Calculated properties

* zinc-blende CuCl: RPBE (remark: without LO-TO splitting) top optical phonon 103 cm-1; vs observed: highest zone-centre phonon = 166 cm⁻¹ (4.2 K, inelastic neutron scattering)
* SnSi7Ge8 (#6): DFT (PBE) (remark: doubtful: it includes the strain energy of another functional's geometry) energy of formation 0.07 eV/atom